Within PBEsol, Mo5V3 (Cmmm) is found to have a volume of 14.4 Å³/atom.

Within r²SCAN, Ag3Cu3Pt (Cmcm) (-0.5% isotropic strain within the (100) plane) is found to have a volume of 14.5 Å³/atom.

AlAsGa2P2 (I4/mmm) was studied in PET-OMAD-S (machine-learned potential), where its volume equals 17.0 Å³/atom.

Cs2RbTl3I6 (C2/m) was studied in HSE06, where its volume equals 50.7 Å³/atom.

Co2CuNiSn2 (Immm) was studied in PET-OMat-S (machine-learned potential), where its volume equals 14.6 Å³/atom.

Sc3Si4Zn4 (Immm) was studied in PBEsol, where its volume equals 15.9 Å³/atom.

Within SCAN, Nb2Ta2W3 (R-3m) is found to have a volume of 16.6 Å³/atom.

Within r²SCAN+D3(BJ)-ATM, PdWZr6 (I4/mmm) is found to have a volume of 20.6 Å³/atom.

GaBN2 (P3m1) (+2% biaxial strain in the (0001) plane) was studied in PBEsol, where its volume equals 8.8 Å³/atom.

Within rev-vdW-DF2, WSnS4 (Cm) is found to have a volume of 20.7 Å³/atom.

Al3O12Sc3W (R3) was studied in HSE06, where its volume equals 10.4 Å³/atom.

C13H9BrN2O2Se (P2_1/c) was studied in HSE06+D3, where its volume equals 11.4 Å³/atom.

Fe2Ge3Sc2 (Cmcm) was studied in PBEsol, where its volume equals 15.6 Å³/atom.

FeIO6Rb (P312) (under 10 GPa pressure) was studied in r²SCAN, where its volume equals 13.5 Å³/atom.

Ga5P2As2Sb (C2) was studied in r²SCAN, where its volume equals 22.8 Å³/atom.

Within HSE06, BaSrCaPbSe4 (P1) is found to have a volume of 30.8 Å³/atom.

AuPbZn2 (P4/mmm) was studied in PBEsol+D3(BJ), where its volume equals 18.3 Å³/atom.

Within r²SCAN+D3(BJ), In2S5Zn2 (R3m) is found to have a volume of 21.7 Å³/atom. When it is measured, the volume is 22.00 Å³/atom (diffraction).

Within r²SCAN+D3(BJ), O8TiW2 (P-3m1) is found to have a volume of 15.0 Å³/atom.

ordered Co3Si0.5Ge1.5 (Cm) (uniaxial strain ∥ [001]: -1.2%) was studied in PET-OMAD-S (machine-learned potential), where its volume equals 12.0 Å³/atom.

Within HSE06, PbS2Zn (I-42d) is found to have a volume of 24.5 Å³/atom.

Within HSE06, H4NiSr2 (I4/mmm) is found to have a volume of 14.4 Å³/atom.

Br2C18F10N2S2 (P2_1/c) (under 4 GPa pressure) was studied in r²SCAN+D3(BJ)-ATM, where its volume equals 11.9 Å³/atom. In experiments on Br2C18F10N2S2 (P21/c) at ambient pressure, the volume is 14.10 Å³/atom (110 K, diffraction).

Hf3MoN3 (R3m) (under 1.5 GPa pressure) was studied in r²SCAN, where its volume equals 12.6 Å³/atom.